Within mBJ, ordered Ga0.25Al0.75N (space group P3m1) (biaxially strained by -1.5% in the (0001) plane) is found to have a directionally averaged hole effective mass (harmonic mean) of 0.785 mₑ.
CLYC (Cs2LiYCl6) was studied in DFT (LDA) (remark: doubtful), where its directionally averaged hole effective mass (harmonic mean) equals 1.527 mₑ.
Within DFT (LDA), an isolated sheet of Mo1 Se2 (in-plane uniaxial ε = -1.2%, ⊥ shortest lattice translation) is found to have a directionally averaged hole effective mass (harmonic mean) of 0.650 mₑ, a strain energy per atom of 1.651 meV/atom and a σ_2D (uniaxial, tensile positive) of -1.451 N/m.
Within DFT-PBE, La1 O6 Ru1 Sr2 (space group R-3) (biaxially strained by -1.5% in the (11-20) plane) (remark: doubtful) is found to have a directionally averaged hole effective mass (harmonic mean) of 3.467 mₑ.
ordered Bi2S1.5Te1.5 (space group R3m) (biaxially strained by -0.5% in the (0001) plane) was studied in PBE+D3(BJ), where its directionally averaged hole effective mass (harmonic mean) equals 0.402 mₑ, its strain energy per atom equals 0.385 meV/atom and its mean biaxial stress (tension positive) equals -0.411 GPa.
C6 Si5 Sn1 (space group Cm) (biaxially strained by -3.6% in the (001) plane) was studied in DFT-r2SCAN, where its directionally averaged hole effective mass (harmonic mean) equals 0.753 mₑ, its strain energy per atom equals 46.59 meV/atom and its mean biaxial stress (tension positive) equals -19.42 GPa.
Within WC, cubic perovskite PbSnO3 (remark: doubtful) is found to have a directionally averaged hole effective mass (harmonic mean) of 1.415 mₑ.
In5GaP6 (space group P31m) was studied in DFT-r2SCAN, where its directionally averaged hole effective mass (harmonic mean) equals 0.220 mₑ, its G_Hill equals 36.75 GPa, its VRH Young's modulus equals 93.99 GPa, its single-crystal elastic constant C11 equals 123.6 GPa and its single-crystal elastic constant C12 equals 50.07 GPa.
Within DFT-PBE, wurtzite ZnS (uniaxially strained by -3% along [1-100]) is found to have a directionally averaged hole effective mass (harmonic mean) of 0.455 mₑ, a strain energy per atom of 5.206 meV/atom and an axial stress under uniaxial loading (tensile positive) of -2.642 GPa. As measured, unstrained ZnS (P63mc) has a hole mass of 1.4 m_e (along c, top).
Within DFT-PBE, an isolated sheet of Mo1 S2 (uniaxial ε = -0.5% along the shortest lattice translation) (remark: doubtful) is found to have a directionally averaged hole effective mass (harmonic mean) of 0.568 mₑ.
Within optB88-vdW, ordered In0.5Al0.5Sb (space group Cm) (biaxially strained by +1.5% in the (010) plane) (remark: doubtful: the gap is so narrow that the bands may be inverted) is found to have a directionally averaged hole effective mass (harmonic mean) of 0.061 mₑ.
ordered Ti0.5Zr0.5S2 (space group P3m1) (uniaxial strain ∥ [11-20]: +1.5%, transverse dimensions constant) was studied in WC (remark: doubtful: the gap is so narrow that the bands may be inverted), where its directionally averaged hole effective mass (harmonic mean) equals 0.558 mₑ.
Ca2 F6 K1 Rb1 (space group Fm-3m) was studied in DFT-r2SCAN (remark: doubtful), where its directionally averaged hole effective mass (harmonic mean) equals 3.710 mₑ.
Al1 Ga1 In3 N5 (space group R3m) was studied in mBJ, where its directionally averaged hole effective mass (harmonic mean) equals 0.464 mₑ.
Al2 Ga3 In1 N6 (space group Cm) (biaxially strained by +1.5% in the (001) plane) was studied in PBE+D3, where its directionally averaged hole effective mass (harmonic mean) equals 0.558 mₑ.
Al1 B1 N2 (space group P-4m2) (biaxially strained by -1.5% in the (001) plane) was studied in DFT (LDA) (remark: doubtful), where its directionally averaged hole effective mass (harmonic mean) equals 0.878 mₑ.